DFT results

According to PET-MAD-S 1.6 (machine-learned potential), YRuIr (Imma) has a mean atomic volume of 18 Å³ per atom.

According to PBEsol, high-temperature tetragonal NbPO5 has a mean atomic volume of 12 Å³ per atom. Measurements on NbPO5 (P4/n) find a volume of 11.97 Å³/atom (diffraction).

At the PET-MAD-S 1.6+D3(BJ) (machine-learned potential) level, triclinic C4H6N2Se4 (P-1, no. 2) (at 1 GPa) shows a mean atomic volume of 12 Å³ per atom.

According to r²SCAN, tetragonal Au6 Ce1 Si2 (P4/mmm, no. 123) has a mean atomic volume of 18 Å³ per atom.

At the PBEsol level, tetragonal Al1 S3 Y4 (I4/mmm, no. 139) shows a mean atomic volume of 22 Å³ per atom.

At the PBEsol level, GaAl2As3 (P3m1) shows a mean atomic volume of 23 Å³ per atom.

According to HSE06, Cu2InGaO4 (P-6m2) has a mean atomic volume of 12 Å³ per atom.

At the r²SCAN level, SrCoGaO6 (P-31m) shows a mean atomic volume of 13 Å³ per atom.

According to PBEsol, orthorhombic O4 Pt1 Sn1 (Cmmm, no. 65) (biaxially strained by +0.75% in the (100) plane) has a mean atomic volume of 12 Å³ per atom.

According to r²SCAN+D3(BJ), monoclinic C6H2Br4 (P21/c, no. 14) has a mean atomic volume of 18 Å³ per atom.

At the PET-MAD-S 1.6 (machine-learned potential) level, tetragonal Ag1 La1 Mg1 Pb2 (I-4m2, no. 119) shows a mean atomic volume of 27 Å³ per atom.

According to AM05, tetragonal Ge1 Hf1 Ni4 Zn2 (P4/mmm, no. 123) has a mean atomic volume of 13 Å³ per atom.

According to HSE06, Hg2Mg5S4Se3 (R3m) (+1.5% biaxial strain in the (11-20) plane) has a mean atomic volume of 25 Å³ per atom.

At the r²SCAN level, tetragonal Ni3 Pt1 (I4/mmm, no. 139) shows a mean atomic volume of 12 Å³ per atom.

According to r²SCAN, tetragonal Mg7 Mn1 O8 (P4/mmm, no. 123) (+0.5% uniaxial deformation along [110]) has a mean atomic volume of 10 Å³ per atom.

At the MACE-MPA-0 (machine-learned potential) level, tetragonal Ba2 Fe1 O6 Pb1 (P4/mmm, no. 123) shows a mean atomic volume of 15 Å³ per atom.